With DFT (PBEsol), we obtain for SrMg2N2 (P-3m1) (-0.8% biaxial strain in the (0001) plane) an elastic constant C13 of 56.13 GPa, an elastic constant C33 of 189.2 GPa, an elastic constant C44 of 85.48 GPa, an energy relative to the unstrained cell of 1.312 meV/atom, a mean in-plane stress, positive in tension of -1.796 GPa and a Poisson's ratio (Hill average) of 0.209.
Calculations on Cu₂MoTi (Pmmm, orthorhombic) with r2SCAN meta-GGA yield a Poisson's ratio (Hill average) of 0.376, a longitudinal speed of sound in a polycrystal of 5.372 km/s, a transverse speed of sound in a polycrystal of 2.399 km/s and an elastic Debye temperature of 336.9 K.
Calculations on CsO (cesium peroxide) (Immm, orthorhombic) with HSE06@PBE yield a computed smallest direct gap of 3.433 eV.
With PET-OMat-S (machine-learned potential), we obtain for cooperite (platinum monosulfide) (at 6 gigapascals) a volume of 18.1 Å³/atom. As measured, PtS (P42/mmc) at ambient pressure has a volume of 18.36 Å³/atom (diffraction).
With PET-OMAD-S (machine-learned potential), we obtain for Sc2InN3 (P-3m1) a mean lattice thermal conductivity at 300 K of 10.97 W/(m K), a lattice thermal conductivity across the c axis at 300 K of 11.85 W/(m K), a lattice thermal conductivity along the c axis at 300 K of 9.202 W/(m K) and a mean lattice thermal conductivity at 300 K with a single isotope of each element of 10.98 W/(m K).
With DFT (PBEsol), we obtain for rock-salt strontium selenide (Fm3̄m, cubic) a Poisson's ratio (Hill average) of 0.235, a longitudinal speed of sound in a polycrystal of 4.268 km/s, a transverse speed of sound in a polycrystal of 2.512 km/s and an elastic Debye temperature of 267.1 K.
Calculations on ScYAl2N4 (R3m) (on the lattice of ScInAl2N4) with r2SCAN meta-GGA yield a computed band gap of 0.57 eV.
With r2SCAN meta-GGA, we obtain for TaNbB2 (P4/mmm) (on the lattice of TaNbC2) a computed band gap of 0.00 eV.